Computed values

Within PBE, C₆Cs₂LiMnN₆ in No. 225 (-2% uniaxial strain along [110]) is found to have a largest spin moment on one atom of 1.796 μB, an energy relative to the unstrained cell of -0.900 meV/atom and a uniaxial stress, positive in tension of -0.168 GPa.
Within r2SCAN, CdCo₃O₄ in No. 167 is found to have a largest spin moment on one atom of 2.350 μB.
Within PBE+U, GdAg2TlS3 in Pnma is found to have a largest spin moment on one atom of 6.860 μB.
R-phase BiFeO₃ (+3% biaxial strain in the (0001) plane, other dimensions held) was studied in PBE, where its largest spin moment on one atom equals 3.736 μB, its energy relative to the unstrained cell equals 19.14 meV/atom and its mean in-plane stress, positive in tension equals 7.613 GPa. In experiments on unstrained BiFeO3 (perovskite, R3c), the ordered moment is 3.7 μB (for Fe, neutron diffraction).
cubic F₃NiRb (on the lattice of KNiF3) was studied in RPBE, where its largest spin moment on one atom equals 1.597 μB.
Within PBE+U, La2ZnVO6 in R-3 is found to have a largest spin moment on one atom of 0.980 μB.
BiFe₂O₇Sb₂ in No. 4 was studied in PBE+U, where its largest spin moment on one atom equals 4.250 μB.
Br₃Fe in No. 148 was studied in rVV10, where its largest spin moment on one atom equals 3.596 μB. As measured, Br3Fe (R-3) has an ordered moment of 4.9 μB (single crystal, for Fe, 4.8 K, single-crystal neutron diffraction).
Within LDA+U, CrNbO4 in I-4m2 (+1% biaxial strain in the (110) plane) is found to have a largest spin moment on one atom of 2.961 μB.
Within LAK, FeO₃P in No. 160 is found to have a largest spin moment on one atom of 4.063 μB.
Within PBE, Cu₉Lu₂P₇V₃ in No. 6 is found to have a largest spin moment on one atom of 1.240 μB.
FeS₂Se₂Zr₂ in No. 8 (-1% biaxial strain in the (001) plane) was studied in PBE, where its largest spin moment on one atom equals 2.209 μB, its energy relative to the unstrained cell equals 1.677 meV/atom and its mean in-plane stress, positive in tension equals -1.191 GPa.
Within PBE+U, GdNbV4 in P-3m1 is found to have a largest spin moment on one atom of 7.000 μB.
Within HSE06, cattierite (CoS₂) is found to have a largest spin moment on one atom of 1.217 μB. In experiments on CoS2 (Pa-3), the ordered moment is 0.85 μB (for Co, neutron diffraction).
Within PBEsol, LiMnO2 in P-1 is found to have a largest spin moment on one atom of 3.423 μB. When LiMnO2 (Pmmn) is measured, the ordered moment is 3.69 μB (for Mn, at 11 K, by neutron diffraction, on a powder).
CrCu₂LiO₃ in No. 136 was studied in PBE+U, where its largest spin moment on one atom equals 3.450 μB.
Ni9Al2Ge in P-3m1 was studied in PBEsol, where its largest spin moment on one atom equals 0.161 μB.
Within AM05+U, EuO₆SrTi₂ in No. 121 is found to have a largest spin moment on one atom of 6.708 μB.
Within PBE+U, Al₂GdMg in No. 62 is found to have a largest spin moment on one atom of 7.040 μB.
CrTaO4 in I41md (+2.4% biaxial strain in the (110) plane) was studied in HSE06, where its largest spin moment on one atom equals 2.902 μB.
Within PW91, rhombohedral perovskite CrLaO₃ is found to have a largest spin moment on one atom of 2.503 μB. Experimentally, CrLaO3 (Pnma) has an ordered moment of 2.49 μB (powder, for Cr, neutron diffraction).
VP2O7 in P21/c (-0.8% biaxial strain in the (001) plane) was studied in PBEsol, where its largest spin moment on one atom equals 0.802 μB, its energy relative to the unstrained cell equals 0.703 meV/atom and its mean in-plane stress, positive in tension equals -1.102 GPa.
Within LDA, rutile-type F₂Mn is found to have a largest spin moment on one atom of 4.812 μB. As measured, it has an ordered moment of 5 μB (rutile, for Mn).
Within HSE06, BiMn₂O₆Sr in No. 107 (spins ferromagnetic) is found to have a largest spin moment on one atom of 3.055 μB.